DFT results

formula & space group & theory & volume per atom [Å³ per atom] & expt. \\
\hline
HfTa$_2$C$_3$ & P-3m1 & PBEsol & 11.3 & - \\
SiGe7 & P-43m & GFN1-xTB (tight binding) & 24.0 & - \\
rutile titanium(IV) oxide & P4$_2$/mnm & MACE-MPA-0+D3(BJ) (machine-learned potential) & 10.5 & volume 10.41 Å³/atom (diffraction) \\
Na$_2$BaMgP$_2$O$_8$ & P-3 & PBE & 12.5 & volume 12.17 Å³/atom (diffraction) \\
WMoSe$_4$ & Cm & rev-vdW-DF2 & 20.6 & - \\
GaAl$_5$As$_6$ & C2/m & PBE & 18.8 & - \\
rock salt cadmium(II) selenide & - & PBE & 23.7 & CdSe (P63mc): volume 28.05 Å³/atom (diffraction) \\
PbTi3 & P63/mmc & SevenNet-l3i5 (machine-learned potential) & 18.7 & - \\
HfTiO4 & C2/m & MACE-MPA-0 (machine-learned potential) & 13.0 & - \\
TlTaS$_3$ & Pnma & r2SCAN & 23.8 & volume 22.97 Å³/atom (diffraction) \\
InAlSb$_2$ & R3m & PBE & 33.2 & - \\
Sn$_7$C & P-43m & GFN1-xTB (tight binding) & 28.1 & - \\
magnesium metasilicate & C2/m & MACE-MPA-0 (machine-learned potential) & 10.4 & MgSiO3 (Pbca): volume 10.39 Å³/atom (diffraction) \\
Sn$_3$GeF$_8$ & C2 & PBE & 19.7 & - \\
ordered Mg$_{0.5}$Cd$_{0.5}$Cl$_2$ & C2/m, no. 12 & PBE+D3(BJ) & 23.6 & - \\
GeSnSiN4 & Cm & PET-OMat-S (machine-learned potential) & 10.7 & - \\
LiGaCl4 & C2/m & PBE+D3(BJ) & 21.1 & - \\
Fe4PbAs & P4mm & PBEsol & 14.7 & - \\
θ-Al2O3 & C2/m & PET-OMAD-S+D3(BJ) (machine-learned potential) & 9.3 & volume 9.37 Å³/atom (diffraction) \\
LaOBiS$_2$ & P4/nmm & PET-OMat-S+D3(BJ) (machine-learned potential) & 22.4 & - \\
In5As3Sb2 & I-4m2 & PBEsol & 30.7 & - \\
Th$_2$AsPTe$_2$ & P-4m2 & r2SCAN & 27.1 & - \\
Sn3Ge3N8 & P-6 & PBEsol & 14.2 & - \\
InGa$_2$Al$_2$As$_5$ & I-4m2 & PBEsol & 23.8 & - \\